A two-dimensional crystal of TiS2 (titanium(IV) sulfide) (space group P-3m1, #164) (2L) was studied in PBE+D3(BJ), where its avg. NN distance r_NN equals 2.413 Å, its vertical distance between the top and bottom atoms equals 8.457 Å and its mean interlayer spacing ⟨d⟩ equals 5.584 Å.
In experiments on WTe2 (6-layer polytype, Pmn21), the band gap is 0.03 eV (film, doped, 2 layers, 10 K, ARPES). A two-dimensional crystal of 2H-tungsten telluride (3L) was studied in hybrid DFT (HSE06), where its calculated band gap equals 1.35 eV.